Computed values

## MgZnMo₂N₄ (P3̄m1, #164)
MN12-SX results
computed band gap: 1.49 eV

## Cu2CrGaO4 (P-3m1), spins up-up-down
DFT (PBEsol) results
computed band gap: 0.81 eV
lab value: CuGa0.5Cr0.5O2 (alloy, rhombohedral delafossite, R-3m): band gap = 2.86 eV (film, 10 K, UV-Vis transmittance)

## Pd₃S (Cmcm, #63), (010) biaxial strain, ε = -2%
r²SCAN-L results
computed band gap: 0.00 eV

## CdBi₂O₆ (P3̄1m, #162)
HSE06 hybrid DFT results
computed band gap: 1.29 eV

## KCrSe₂ (R3̄m, #166)
PBEsol+DMFT results
computed band gap: 1.27 eV

## Ni₅CdP (P4/mmm, #123)
LDA (VWN) results
computed band gap: 0.00 eV

## NbCo₄Ga₃ (I4/mmm, #139)
DFT (PBEsol) results
computed band gap: 0.00 eV

## yttrium monoxide (YO) (Fm3̄m, #225)
HSE06 hybrid DFT results
computed band gap: 0.00 eV

## Al₆BAs₇ (R3m, #160), lattice fixed to that of Al₆BP₇
r²SCAN+D4 results
computed band gap: 0.91 eV

## plutonium dodecaboride (PuB₁₂) (Fm3̄m, #225), +3% strain along the [001] axis, no transverse cell relaxation
HSE06 hybrid DFT results
computed band gap: 0.00 eV

## Sr4PdAg3 (R-3m)
HSE06 hybrid DFT results
computed band gap: 0.00 eV

## Hf₅TaNbC₃ (P3m1, #156)
r²SCAN-L results
computed band gap: 0.00 eV

## K₄Pt₂Te₃Se (Cm, #8)
GLLB-SC results
computed band gap: 1.71 eV

## GaSeBr₇ (Pc, #7), +2% strain along the [100] axis, no transverse cell relaxation
PBEsol0 results
computed band gap: 3.82 eV

## Y₃GeC (Pm3̄m, #221), lattice fixed to that of Y₃SnC
WC results
computed band gap: 0.00 eV

## Hf₃Si₃N₈ (C2, #5), (001) biaxial strain, ε = -0.5%
AM05 results
computed band gap: 1.70 eV

## Al₂Ti₂O₇ (C2/c, #15), at 3 GPa
DD-RSH-CAM results
computed band gap: 6.90 eV

## SnPtSSe₃ (Pm, #6)
BEEF-vdW results
computed band gap: 0.70 eV

## Mg₄Sn₃S₇ (Imm2, #44)
GAM results
computed band gap: 0.51 eV

## HgGaCl₄ (P1̄, #2)
rev-vdW-DF2 results
computed band gap: 2.55 eV

## Ca₃Y₂MoO₉ (P3̄m1, #164)
B1WC results
computed band gap: 3.34 eV

## Sc₄Sb₃Se (Cmmm, #65)
SCAN results
computed band gap: 0.00 eV

## Ga₂Al₂BAs₅ (R3m, #160), -1.2% [0001] uniaxial strain
HSE06 hybrid DFT results
computed band gap: 0.92 eV

## Pb₄Sn₃S₇ (Imm2, #44), -1.5% [100] uniaxial strain
r2SCAN meta-GGA results
computed band gap: 0.00 eV

## La₄TiZrO₁₀ (Amm2, #38)
DFT (PBEsol) results
computed band gap: 3.21 eV

## CoReS4 (Cmmm)
LAK results
computed band gap: 0.00 eV

## Ba₂HfSe₄ (P2₁/m, #11), shear strain of +1.12% between the [100] and [010] directions
r²SCANh results
computed band gap: 3.10 eV

## Y₄Ir₃Au (P4/mmm, #123)
HSE06 hybrid DFT results
computed band gap: 0.00 eV

## TiNi₅Cu₂ (I4/mmm, #139), (001) biaxial strain, ε = +1.6%
HSE06 hybrid DFT results
computed band gap: 0.00 eV

## CsKZn₂Bi₂ (P3̄m1, #164)
HSE06 hybrid DFT results
computed band gap: 0.00 eV

## Cu5Ge (R32), +1.5% uniaxial strain along [11-20], other dimensions held
HSE06 hybrid DFT results
computed band gap: 0.00 eV

## scrutinyite-type tin dioxide, +2.4% [001] uniaxial strain
HSE06 hybrid DFT results
computed band gap: 3.01 eV
lab value: SnO2 (Pbcn): band gap = 3.74 eV (film, optical transmission)